DFT results

With PBE, we obtain for trigonal ZnCdTe2 in P3m1 a hole mass (harmonic mean over directions) of 0.219 m_e. Calculations on Sr2ZrPbO6 in P4/mmm with AM05 yield a theoretical band gap of 0.4 eV. Calculations on hexagonal PdMoGe in P-62m ((10-10) in-plane biaxial strain of +1.5%) with PBE yield a volume of 16 Å³ per atom. With PBEsol, we obtain for trigonal Pt3SSe5 in P3m1 ((0001) in-plane biaxial strain of +3%) a density of states within about 0.2 eV of the Fermi level of 0.221 states/eV per atom. With PBEsol, we obtain for trigonal GeYSb3Te7 in P3m1 a mean electron mass of 0.28 electron masses. Calculations on orthorhombic Pt3Co3Fe2 in Fmmm (lattice fixed to that of Fe2Co3Ni3) with PBE (remark: doubtful) yield a spin polarisation near the Fermi level of -5.85 %. Calculations on In2NAs in P-4m2 with r2SCAN yield a density of states within about 0.2 eV of the Fermi level of 0.107 states/eV per atom. Measurements on Si3N4 (P63/m) find a volume of 10.39 Å³/atom (200 K, diffraction). Calculations on gamma-trisilicon tetranitride in Fd-3m with PBEsol yield a volume of 8 Å³ per atom. Calculations on wurtzite CdSe in P63mc (-1.6% biaxial strain in the (0001) plane) with PBEsol yield an energy relative to the unstrained cell of 4.104 meV/atom and a mean in-plane stress, positive in tension of -1.356 GPa. Calculations on half-Heusler yttrium platinum bismuth ((111) in-plane biaxial strain of -4.5%) with r2SCAN yield a theoretical band gap of 0.0 eV. Calculations on YSc2GaN4 in P4/mmm with MACE-MPA-0 (machine-learned potential) yield a bulk modulus of 179 GPa. Calculations on monoclinic PdTiSi2 in P21/m (at 6 gigapascals) with PBEsol yield a volume of 14 Å³ per atom. Calculations on orthorhombic Al8Cu6IrRu in Cmmm (uniaxial [100] strain of +1%) with r2SCAN yield a density of states within about 0.4 eV of the Fermi level of 0.280 states/eV per atom. In the lab, GaAs (F-43m) shows a band gap of 1.43 eV (zincblende). Calculations on GaAs (gallium monoarsenide) with GW (G0W0@LDA) yield a theoretical smallest direct gap of 0.939 eV. With PBE, we obtain for NiCo2As2Cl2 in Cm (+2.25% shear strain between [010] and [001]) a density of states within about 0.4 eV of the Fermi level of 0.681 states/eV per atom, an energy relative to the unstrained cell of 0.778 meV/atom and a shear stress of 0.636 GPa. Calculations on cubic Ga2PdLi in Fm-3m ((001) in-plane biaxial strain of +0.8%) with r2SCAN yield a lowest optical phonon at the zone centre (negative if imaginary) of 141.5 cm⁻¹.